First-principles data

We ran GGA-PBEsol on Cs$_2$Li$_4$Br$_5$Cl [I$\bar{4}$2m] (P = 1.5 GPa) and found that its calculated minimum direct band gap is 4.860 eV.
We ran RS-DDH on La3CuSnSe7 [P63] (-4.5% strain along [11-20], no Poisson relaxation) and found that its calculated minimum direct band gap is 2.079 eV.
When CaAl2Te4 [P4/nbm] (-1% biaxial strain in the (001) plane) is calculated with r²SCAN+D4, the calculated minimum direct band gap is 1.886 eV.
When Sc$_2$InN$_3$ [C2/m] is calculated with GW (G0W0 from PBE), the calculated minimum direct band gap is 2.006 eV.
We ran r²SCAN on rhombohedral Al$_4$C$_3$ (under uniaxial strain of +3% in the [11$\bar{2}$0] direction) and found that its calculated minimum direct band gap is 2.319 eV.
We ran GGA-PBEsol on GaBP$_2$ [R3m] ((10$\bar{1}$0)-plane biaxial strain: +1.5%, cell clamped out of plane) and found that its calculated minimum direct band gap is 1.118 eV.
When CdZn$_2$STe$_2$ [I$\bar{4}$m2] (under uniaxial strain of -1.5% in the [001] direction) is calculated with HSE, the calculated minimum direct band gap is 1.757 eV, the E(ε) − E(0) is 0.723 meV/atom and the uniaxial stress (tension positive) is -0.548 GPa.
When Bi$_3$AsO$_4$F$_4$ [P1] is calculated with rVV10, the calculated minimum direct band gap is 3.101 eV.
We ran HSE on YSc$_2$AlN$_4$ [R$\bar{3}$m] (P = 6 GPa) and found that its calculated minimum direct band gap is 2.299 eV.
We ran HSE on Ba$_2$InPO$_6$ [Fm$\bar{3}$m] (+1.5% (001) biaxial strain) and found that its calculated minimum direct band gap is 2.088 eV, its E(ε) − E(0) is 4.577 meV/atom and its average in-plane normal stress (+ tensile, − compressive) is 3.878 GPa.
When Ba3SrNb2O9 [P-3m1] (-1.2% biaxial strain in the (0001) plane) is calculated with M08-SO, the calculated minimum direct band gap is 7.525 eV.
When Sr$_4$BaO$_5$ [I4/mmm] is calculated with r²SCAN0+SOC, the calculated minimum direct band gap is 4.555 eV.
When MgCdZn2S4 [P-42m] is calculated with HSE, the calculated minimum direct band gap is 3.147 eV.
When FrKBr$_2$ [R$\bar{3}$m] (in the unit cell of FrKI$_2$) is calculated with r²SCAN, the calculated minimum direct band gap is 4.228 eV.
When CdSe [P4$_2$/mnm] (applied [110]–[001] shear of +3.6%) is calculated with r²SCAN, the calculated minimum direct band gap is 1.158 eV. In experiments on unstrained CdSe (P63mc), the band gap is 1.8 eV (0 K).
When 1T-PtS$_2$ (applied [1$\bar{1}$00]–[0001] shear of +1.12%) is calculated with DFT-LDA, the calculated minimum direct band gap is 0.818 eV.
We ran DD-RSH-CAM on Zn$_4$S$_2$SeTe [Pm] (under uniaxial strain of -0.8% in the [100] direction) and found that its calculated minimum direct band gap is 2.448 eV.
We ran GGA-PBEsol on RbScCdF$_6$ [P312] and found that its calculated minimum direct band gap is 5.202 eV.
We ran WC on Ga$_3$AlSb$_4$ [P$\bar{4}$3m] (P = 8 GPa) and found that its calculated minimum direct band gap is 0.685 eV.
When Mg$_4$P$_2$O [I4/mmm] is calculated with r²SCANh, the calculated minimum direct band gap is 2.894 eV.
We ran GFN1-xTB (tight binding) on GeSi$_5$ [Imm2] (under uniaxial strain of -0.75% in the [010] direction) and found that its calculated minimum direct band gap is 0.769 eV.
We ran optB88-vdW on MgPbS2 [C2/m] and found that its calculated minimum direct band gap is 1.899 eV.
We ran DD-PBE0 on Li3MoO3F3 [R3] (-1% biaxial strain in the (0001) plane) and found that its calculated minimum direct band gap is 7.442 eV.
We ran GGA-PBEsol on Pb6CdS7 [I4/mmm] and found that its calculated minimum direct band gap is 0.475 eV.
We ran HSE06+D3 on H4GeNCl3 [R3] (at 2 GPa) and found that its calculated minimum direct band gap is 1.871 eV.
We ran HSE on Al3B2As5 [Imm2] and found that its calculated minimum direct band gap is 1.492 eV and its direction-averaged hole mass m$_h$ (harmonic mean) is 0.237 m_0.
When chalcopyrite CuGaSe2 [I-42d] (+0.5% biaxial strain in the (100) plane) is calculated with HSE, the calculated minimum direct band gap is 1.343 eV, the E(ε) − E(0) is 0.301 meV/atom and the average in-plane normal stress (+ tensile, − compressive) is 0.425 GPa. In experiments on unstrained CuGaSe2 (chalcopyrite, I-42d), the band gap is 1.68 eV.
We ran PBE0 on InN (-3% (10$\bar{1}$0) biaxial strain) and found that its calculated minimum direct band gap is 1.312 eV. Experimentally, unstrained InN (P63mc) has a band gap of 0.7 eV (photoluminescence).
When MgGe$_2$I$_6$ [C2/m] is calculated with SCAN+rVV10, the calculated minimum direct band gap is 2.489 eV.
When Be$_4$Te$_3$Se [Amm2] is calculated with RS-DDH, the calculated minimum direct band gap is 2.941 eV.
We ran HSE06+D3 on TiBr$_2$ [R3m] and found that its calculated minimum direct band gap is 1.259 eV.
When BaSeSO$_6$ [R3] (+1.6% (0001) biaxial strain) is calculated with r²SCAN+rVV10, the calculated minimum direct band gap is 4.505 eV.